With WC, we obtain for L21 NbRu$_{2}$Al (-0.8% uniaxial strain along [001]) a calculated band gap of 0.00 eV.
With HSE06, we obtain for CaMgCu in P4/nmm a calculated band gap of 0.00 eV.
With PBEsol, we obtain for Mn2AlB2 MAB phase in Cmmm (+2% biaxial strain in the (001) plane) a calculated band gap of 0.00 eV. As measured, unstrained Mn2AlB2 (Cmmm) has a band gap of 0 eV (metallic, no gap).
With r2SCAN+D3(BJ)-ATM, we obtain for RbIF$_{6}$ in R-3 a calculated band gap of 4.30 eV.
Calculations on Cd2Mg2HgZnS6 in Cm with r2SCAN+D4 yield a calculated band gap of 1.94 eV.
Calculations on CdZn$_{4}$S$_{3}$Te$_{2}$ in R3m (-1.5% biaxial strain in the (11-20) plane) with HSE06 yield a calculated band gap of 1.28 eV.
With HISS, we obtain for Pb$_{5}$SSe$_{3}$Te in I4mm a calculated band gap of 0.88 eV.
Calculations on Pb₂Sn₂SeSTe₂ in Pm with r2SCAN yield a calculated band gap of 0.46 eV.
Calculations on MgLiVO4 in Cmcm (at 5 GPa) with PBE0-1/3 yield a calculated band gap of 6.61 eV. In the lab, MgLiVO4 (Cmcm) at ambient pressure shows a band gap of 3.43 eV (powder, UV-Vis diffuse reflectance).
Calculations on MgCdZn$_{2}$S$_{4}$ in I-42m with DD-RSH-CAM yield a calculated band gap of 3.90 eV.
Calculations on beta-cristobalite SiO$_{2}$ in I-42d (+4.5% biaxial strain in the (110) plane) with HSE06 yield a calculated band gap of 7.14 eV. As measured, unstrained SiO2 (phase not stated) has a band gap of 9.0 eV (300 K).
Calculations on NaSr$_{2}$AcTe$_{2}$Se$_{2}$ in P2/m (+2% uniaxial strain along [010]) with DD-r2SCANH yield a calculated band gap of 2.67 eV.
With LDA, we obtain for MgCuZn$_{2}$ in P4/mmm a calculated band gap of 0.00 eV.
With DSH, we obtain for PoAlGaTe4 in I-4 a calculated band gap of 2.06 eV.
With MS-B86bl, we obtain for Ba₂IrZnO₆ in Fm3̄m (remark: not the ground state; doubtful: the gap is so narrow that the bands may be crossed or inverted) a calculated band gap of 0.12 eV.
Calculations on Ti8Fe2ZnCd in I4/mmm with HSE06 yield a calculated band gap of 0.00 eV.
Calculations on Al$_{2}$BP$_{2}$As in P3m1 (-1.5% biaxial strain in the (10-10) plane, other dimensions held) with HSEsol yield a calculated band gap of 1.56 eV.
With r2SCAN+D3(BJ)-ATM, we obtain for GeAsSe in Pnna (+1.5% biaxial strain in the (001) plane) a calculated band gap of 1.70 eV.
With LDA, we obtain for BaSr in P-3m1 a calculated band gap of 0.00 eV.
Calculations on Mg$_{3}$BN$_{3}$ in P4/mmm (+1.2% uniaxial strain along [110]) with MS1 yield a calculated band gap of 0.60 eV.
With LDA, we obtain for NbP in Pnma a calculated band gap of 0.00 eV. In experiments on NbP (I41md), the band gap is 0 eV (a metal, no gap).
Calculations on Pd$_{2}$CuSn$_{4}$ in R-3m (at 1 GPa) with BEEF-vdW yield a calculated band gap of 0.00 eV.
Calculations on InAl3As4 in P3m1 with DSH yield a calculated band gap of 2.00 eV.
Calculations on NaLiMgCl$_{4}$ in P2/m with HSE06 yield a calculated band gap of 6.90 eV.